KLuCl4 [P2/c, No. 13] by PBE → volume 32.8 A^3/atom
Cr3B2 [P4/mbm] by PBE → volume 8.9 A^3/atom
Ba2Cu2ThS5 [C2/m] by r2SCAN → volume 24.0 A^3/atom; vs lab value: volume = 23.49 Å³/atom (100 K, diffraction)
Y2In [P63/mmc, No. 194] by PBE → volume 28.5 A^3/atom; vs lab value: volume = 28.26 Å³/atom (diffraction)
LuMgTl [P-62m] by r2SCAN → volume 24.1 A^3/atom
Ba2PdO3 [Immm] by HSE06 → volume 17.4 A^3/atom; vs lab value: volume = 17.39 Å³/atom (diffraction)
CoPd8 [I4/mmm, No. 139] by r2SCAN → volume 14.6 A^3/atom
CsLiNpSe2S [Cmcm] by r2SCAN → volume 29.3 A^3/atom
Tl2SnS3 [P-1] by r2SCAN → volume 27.7 A^3/atom; vs lab value: Tl2SnS3 (C2/m): volume = 27.15 Å³/atom (diffraction)
K3Mn2NiP3 [P4/nmm, No. 129] by r2SCAN → volume 21.8 A^3/atom
NaOsO3 [Pnma, No. 62], spin-paired calculation by r2SCAN → volume 10.7 A^3/atom
niobium pentabromide (NbBr5) [C2/m, No. 12] by r²SCAN+rVV10 → volume 31.0 A^3/atom; vs lab value: NbBr5 (P-1): volume = 30.28 Å³/atom (215 K, diffraction)